Crystal  Symmetry  Case  Method  Remark  Calculated minimum direct band gap [eV]  observed
Ti3SiO8  No. 12  (001) in-plane biaxial strain of +2%, no out-of-plane cell relaxation  HSEsol  -  2.831  -
cubic AlN  No. 216  -  HSE06@PBE  -  5.353  AlN (F-43m): smallest direct gap = 5.93 eV (film, spectroscopic ellipsometry)
YGaAl2N4  No. 156  in the unit cell of InGaAl2N4  GW (G₀W₀@PBE)  -  3.645  -
CaLaAlO4  I4mm  +3% biaxial strain in the (110) plane  PBE0@PBE  -  5.841  -
LaAlO3  Imma  at 9 GPa  SCAN  -  4.330  LaAlO3 (R-3c) at ambient pressure: band gap = 5.6 eV (single crystal, optical measurement)
monoclinic Li2ZrO3  C2/c  +0.5% biaxial strain in the (001) plane  PBE  -  3.946  unstrained Li2ZrO3 (C2/c): smallest direct gap = 5.5 eV (powder, UV-vis diffuse reflectance)
ordered ZnS0.75Se0.25  No. 156  -  r2SCANh  -  2.652  -
TiSiC2  No. 156  -  PBE  -  1.364  -
ZrSnS3Se  P3m1  +1.5% uniaxial strain along [1-100]  GLLB-SC  -  2.024  -
SiGe  P3m1  +3.6% biaxial strain in the (0001) plane  GFN1-xTB (tight binding)  doubtful: the gap is so narrow that the bands may be crossed or inverted  0.099  -
ordered In0.5Ga0.25Al0.25N  No. 6  -  PBE0@PBE  -  2.506  -
GaAl2P2As  No. 44  -  PBE  -  1.668  -
2H-AlP  -  sheared by +3.38% between the [11-20] and [0001] axes  AM05  -  2.240  unstrained AlP (zincblende, F-43m): smallest direct gap = 3.63 eV (4 K, optical)
SrMgCl4  R-3m  -  PBE  -  4.311  -
YYbAl2O6  P-3m1  +3.6% shear strain between [1-100] and [0001]  PBE0  4f levels left out  6.459  -
ZnPbSSe  No. 160  -  PBE  -  0.875  -